Simulation summary

Q: What does r2SCAN give for MnGa3As4 (P-43m)?
A: The bulk modulus is 67 GPa.

Q: What does r²SCAN+U+rVV10 give for CrSi4O11 (P21)?
A: The density is 2.17 g/cm³.

Q: What does r²SCAN+U give for Ca3Co3Fe2O12 (I41/acd)?
A: The bulk modulus is 140 GPa.

Task: estimate the r2SCAN result for PdNbO4 (P2/c).
Answer: formation energy -1.80 eV per atom

Task: estimate the r2SCAN result for Nb2InSn (P2/m).
Answer: magnetic moment 0.00 μB per atom

Task: estimate the r²SCAN+rVV10 result for Gd2PdAuSe5 (P-1).
Answer: volume 23.7 Å³ per atom

Task: estimate the r²SCAN+rVV10 result for CaHgTe2 (P-421m).
Answer: magnetic moment 0.00 μB per atom

Task: estimate the r2SCAN result for Sr5VSb4 (C2).
Answer: calculated band gap 0.34 eV

Task: estimate the r²SCAN+rVV10 result for Ag2SeO3 (P21/c) (no spin).
Answer: volume 14.2 Å³ per atom
Experimentally, Ag2SeO3 (P21/c) has a volume of 14.53 Å³/atom (diffraction).

Task: estimate the r2SCAN result for RbBe(BF4)F2 (Pm).
Answer: magnetic moment 0.00 μB per atom

Q: What does r²SCAN+DMFT at 600 K with a fixed double counting, paramagnetic give for Ni2FeSn (Fm-3m) (double counting: fixed, bands: r2scan, kelvin: 600)?
A: The paramagnet's gap by DMFT is 0.0 eV, the paramagnet's largest lasting local moment along one axis by DMFT is 2.52 μB and the largest instantaneous local moment along one axis by DMFT is 2.72 μB.

Q: What does r2SCAN give for ScMo3Mn8Al6C6 (Cm)?
A: The density is 5.78 g/cm³, the energy above competing phases is 63 meV/atom, the cohesive energy is 4.97 eV/atom and the states at Fermi level is 0.41 per eV per atom.

Q: What does r2SCAN give for YCo3Si (Imma) (remark: the magnetic order is undecided)?
A: The largest atomic moment is 2.08 μB, the magnetisation is 0.79 T, the size of the spin polarisation at Fermi level is 44 % and the lead of parallel spins over the best other order is 3 meV per magnetic atom.

Q: What does r²SCAN+U give for NaFe3Pt2O9 (P63/mcm)?
A: The density is 7.23 g/cm³ and the energy above competing phases is 46 meV/atom.

Q: What does GW (G₀W₀@r²SCAN) give for B2O3 (Cc)?
A: The calculated band gap is 10.25 eV.
Experimentally, B2O3 (amorphous) has an optical gap of 7.2 eV.

Task: estimate the r2SCAN result for Sr4O3 (R-3m).
Answer: volume 21.3 Å³ per atom